According to MACE-MPA-0 (machine-learned potential), Hf1 O4 Si1 (space group I41/amd) (under uniaxial strain of -1% in the [001] direction) has an atomic volume of 11.0 A^3/atom. When unstrained Hf1 O4 Si1 (I41/amd) is measured, the volume is 10.73 Å³/atom (diffraction).